Calculated properties

CoFeNiPt (I-4m2, no. 119) was studied in r²SCAN, where its lattice parameter along the a axis equals 3.708 Å, its unit cell dimension c equals 7.149 Å, its D_calc equals 12.45 g/cm^3, its average nearest-neighbor distance equals 2.575 Å and its shortest interatomic contact equals 2.575 Å.
The neutral V_{Mn} defect (site 2 of 2) in Mn (manganese) (P63/mmc, no. 194) (36-atom cell, μ_i = μ_i(pure element)) was studied in GGA-PBEsol, where its defect formation energy equals 2.81 eV.
Within HSE, CdMg2Se3 (Cc, no. 9) is found to have a Mg–neighbour distance averaged over the 4 closest atoms of 2.574 Å.
C substituting for P in Ba5Bi2P (P-1) (1 in 4) was studied in PET-OMAD-S (machine-learned potential), where its substitutional energy equals 4.14 eV.
Within GGA-PBEsol, the (100) surface plane of ordered Mg0.2Cd0.2Zn0.6Te (Imm2, no. 44) (4.4 Å thick) is found to have an IP of 5.35 eV.
ordered YTe0.5Se0.5 (P4mm, no. 99) was studied in GGA-PBEsol, where its lattice parameter along the a axis equals 4.088 Å, its unit cell dimension c equals 6.124 Å, its D_calc equals 6.237 g/cm^3, its average nearest-neighbor distance equals 2.905 Å and its shortest interatomic contact equals 2.865 Å.
The Sn_{Pb} defect in Na2Pb2S3 (P-1, no. 2) (substitution level 1/10) was studied in HSE (remark: doubtful: it includes the strain energy of another functional's geometry), where its substitutional energy equals 0.30 eV.
Within r2SCAN+rVV10, the neutral V_{Br} defect in a sheet of BiSeBr (bismuth selenobromide) (36-atom cell, μ_i = μ_i(pure element)) (remark: doubtful: it includes the strain energy of another functional's geometry) is found to have a defect formation energy of 2.43 eV.
Within HISS, TiCu2Al (Fm-3m) is found to have a D(E) averaged from about 0.4 eV below to about 0.4 eV above E_F of 0.315 states/eV per atom.
Within DFT-LDA, AgCuPS4 (I-4, no. 82) is found to have a D(E) averaged from about 0.4 eV below to about 0.4 eV above E_F of 0.539 states/eV per atom.
Within HSE, the (010) surface of La2ScTiO6 (P21/c) (5.7 Å film) is found to have a specific surface energy of 1.10 J m-2.
Within HSE, AgZn4 (C2/m, no. 12) is found to have a D(E) averaged from about 0.2 eV below to about 0.2 eV above E_F of 0.236 states/eV per atom.
The neutral Zr_{Hf} defect in Hf2Se10Sn2Zr (P-1, no. 2) (30-atom cell, μ_i = μ_i(pure element)) was studied in r2SCAN+D3(BJ) (remark: doubtful: it includes the strain energy of another functional's geometry), where its defect formation energy equals -0.07 eV.
The (100) surface of Pd4Au4Ag (I4/mmm) (12.7 Å film) was studied in r²SCAN, where its average nearest-neighbor distance equals 2.776 Å, its height difference between the highest and lowest nuclei in the film equals 11.22 Å and its shortest interatomic contact equals 2.686 Å.
The (110) surface plane of Ir2PdTi3 (P4/mmm, no. 123) (8.1 Å thick) was studied in PET-OMat-S (machine-learned potential), where its specific surface energy equals 1.83 J m-2.
Within HSE, O substituting for Se in chalcopyrite AgAlSe2 (I-42d) (1 in 16) is found to have a calculated largest energy gap near the Fermi level of 2.248 eV and a calculated E_gap (HOMO-LUMO) of 2.248 eV. Experiment gives undoped AgAlSe2 (I-42d) a band gap of 2.55 eV.
Within GGA-PBEsol, BGa3N2P2 (P3m1, no. 156) is found to have a bulk modulus B of 135 GPa.
The neutral Pt_{As} defect in AsPtSb (P213, no. 198) (48 atoms/cell) was studied in r²SCAN, where its average outward relaxation of the first-neighbor shell around the defect equals 0.044 Å and its maximum host-atom displacement Δr_max equals 0.142 Å.
Ga2NiSc6 (P-62m, no. 189) was studied in r2SCAN+rVV10, where its D(E) averaged from about 0.4 eV below to about 0.4 eV above E_F equals 0.787 states/eV per atom, its DOS spin polarization near E_F equals 36.24 % and its largest atomic spin magnetic moment equals 0.377 μB.
The P_{O} defect (site 1 of 3) in brownmillerite-type In2O5Sr2 (substitution level 1/20) was studied in r²SCAN, where its calculated largest energy gap near the Fermi level equals 0.930 eV and its calculated E_gap (HOMO-LUMO) equals 0.522 eV.
Within r²SCAN, Mg substituting for Nb (4-fold site) in γ-Nb4N3 (I4/mmm) (1 in 20) is found to have a D(E) averaged from about 0.4 eV below to about 0.4 eV above E_F of 0.379 states/eV per atom.
Within optB88-vdW, vanadium at the Hf position (10-fold site) in Hf3Te2 (I4/mmm, no. 139) (substitution level 1/15) (remark: doubtful: it includes the strain energy of another functional's geometry) is found to have a substitutional energy of 0.63 eV.
Within revTPSS, the Bi_{Pb} defect (next to 6 Te) in ordered PbS0.2Te0.8 (C2/m, no. 12) (substitution level 1/15) (remark: doubtful: it includes the strain energy of another functional's geometry) is found to have a substitutional energy of 0.88 eV.
The (110) surface plane of L21 NbNi2Sn (13.0 Å thick) was studied in HSE12s, where its calculated E_gap equals 0.00 eV. Measurements on bulk NbNi2Sn (Heusler, Fm-3m) find a band gap of 0 eV (a metal, no gap).
Within r²SCAN, the neutral N_{i} defect in S8Sc6Zr (Fm-3m, no. 225) (30 atoms/cell) is found to have a maximum host-atom displacement Δr_max of 0.941 Å.
Within GGA-PBEsol, the K_{Ba} defect in ordered Ba0.5Sr0.5PtGa (P-3m1, no. 164) (substitution level 1/4) is found to have a D(E) averaged from about 0.4 eV below to about 0.4 eV above E_F of 0.599 states/eV per atom.
Nb5Ni2V (P-4m2, no. 115) was studied in HSE, where its calculated E_gap equals 0.00 eV.
AsO6SbU (Cm, no. 8) was studied in HSE06+D3(BJ), where its calculated E_g^dir equals 2.860 eV.
OS7Sn4 (R3m, no. 160) was studied in r²SCAN, where its formation enthalpy equals -0.61 eV/atom.
Within GGA-PBEsol, L12 AlPt3 is found to have a mean atomic volume of 14.5 A^3/atom.
The (100) surface plane of Fe3Mn (I4/mmm, no. 139) (6.9 Å thick) was studied in BEEF-vdW (remark: doubtful), where its calculated E_gap equals 0.00 eV.
Within GGA-PBEsol, the neutral V_{Ge} defect (site 8 of 8) in ordered Sn0.375Si0.125Ge0.5 (Cm, no. 8) (48-atom cell, μ_i = μ_i(pure element)) (remark: doubtful: a label or description may not fit the structure that was computed) is found to have a defect formation energy of 1.51 eV.